| formula | space group | case | experimental value | functional | remark | result |
|---|---|---|---|---|---|---|
| Al7As6Sb | #160 | - | - | MS1 | - | calculated widest gap near the Fermi level 0.878 eV; calculated gap between filled and empty levels 0.878 eV |
| alpha-silver gallate | #166 | - | optical gap 2.38 eV (optical onset) | DFT-LDA | - | calculated widest gap near the Fermi level 0.669 eV; calculated gap between filled and empty levels 0.669 eV |
| AgLaOSe | #129 | neutral point defect He_i, 32-atom supercell | - | hybrid DFT (HSE06) | - | calculated widest gap near the Fermi level 2.300 eV; calculated gap between filled and empty levels 2.300 eV |
| Zn3BeSe4 | #160 | point defect Sb_Se (site 4 of 4), on 1 of 16 sublattice sites | - | DFT (PBEsol) | doubtful: the moment doesn't fit the electron count, so bands are partly filled on this k-mesh | calculated widest gap near the Fermi level 0.823 eV; calculated gap between filled and empty levels 0.000 eV |
| alpha-divanadium pentoxide | #59 | point defect Mg_V, x_Mg = 25% | undoped V2O5 (Pmmn): band gap 2.34 eV | r2SCAN+D3(BJ) | - | calculated widest gap near the Fermi level 0.785 eV; calculated gap between filled and empty levels 0.785 eV |
| KCd2F5 | Immm | S substituting for F (3-fold site), 1 in 20 | - | PBEsol0 | doubtful | calculated widest gap near the Fermi level 2.703 eV |
| UCaBa2O6 | #14 | neutral point defect V_U, 40-atom supercell | - | hybrid DFT (HSE06) | doubtful | calculated widest gap near the Fermi level 2.318 eV |
| stannite HgCu2SiTe4 | - | point defect Pb_Si, on 1 of 4 sublattice sites | - | hybrid DFT (HSE06) | - | calculated widest gap near the Fermi level 0.242 eV; calculated gap between filled and empty levels 0.242 eV |